CsAgHfTe2S (P2_1/m, #11) | r2SCAN+rVV10 | bulk modulus 32 GPa
Bi3Mn2SbSeS7 (P21/m), (102) surface | r2SCAN+rVV10 | surface energy 0.51 J/m²
double perovskite Cs2NaBiCl6 | HSE | calculated band gap 4.69 eV [experiment: optical gap = 3.1 eV (powder, diffuse reflectance)]
Li8Th3ZrTe12 (C2, #5), (001) surface plane, slab: large | the study of adsorption in HSE06 (starting from r2SCAN's structures) | adsorption energy of CO by HSE06 -0.71 eV
NaTl2Ba(BO3)3 (R3, #146) | HSE | calculated least direct gap 2.41 eV
Cu3Pt2RhTe6 (P-31m, #162) | r2SCAN+D4 | shear modulus 30 GPa | Young's modulus 79 GPa
Al4Nb3O14 (P-1, #2) | r²SCAN | formation energy -2.97 eV per atom
BaSr2TiO5 (P4/ncc) | r2SCAN+U | net magnetic moment 0.00 μB per atom
ZrRhGe (F-43m, #216) | r²SCAN | volume 19.0 Å³ per atom
NdMnTi2O6 (P4_2/nmc, #137) | r²SCAN | formation energy -3.15 eV per atom
K2Li3MnO4 (P-1, #2) | r2SCAN+U | net magnetic moment 0.00 μB per atom
SrCaHf2O6 (Pmc21) | a fit to the RPA's screening (on r2SCAN's bands) | inverse range of the screening 1.44 Å⁻¹
V5S8 (P2/m) | r²SCAN | net magnetic moment 0.68 μB per atom
CuBe3AlO5 (R3m, #160), (11-20) surface plane | r²SCAN | ionization potential 4.60 eV
CdZnO2 (Pna2_1, #33), (100) surface plane | r²SCAN | ionization potential 5.64 eV
C12As4N12BrF31 (P1, #1), (001) surface plane | r2SCAN+rVV10 | surface energy 0.08 J/m²
Zr3AsN3 (P-31m) | r²SCAN | volume 16.3 Å³ per atom
Cu3Sc2GaO6 (P63/mcm) | r²SCAN | formation energy -2.20 eV per atom
wurtzite InP (P6_3mc, #186) | HSE | calculated least direct gap 1.48 eV | calculated band gap with spin-orbit coupling 1.45 eV [experiment: InP (P63mc): band gap = 1.42 eV (nanostructure, 300 K, photoluminescence)]
Be3W3H16C4O12 (P-43n, #218) | r2SCAN+rVV10 | volume 11.2 Å³ per atom
SrCuO2 (Cmcm) | r2SCAN+U+rVV10 | density 5.40 g/cm³ | energy above competing phases -1 meV/atom [experiment: density = 5.32 g/cm³ (single crystal, X-ray density)]
SrAl2Te2S2 (R-3m, #166) | r²SCAN | calculated least direct gap 2.68 eV
MnGaO3 (P2_1, #4) | HSE | calculated band gap 2.61 eV
ZnGeO3 (P4/mbm, #127) | r2SCAN+rVV10 | density 4.07 g/cm³ | energy above competing phases 179 meV/atom | cohesive energy 4.49 eV/atom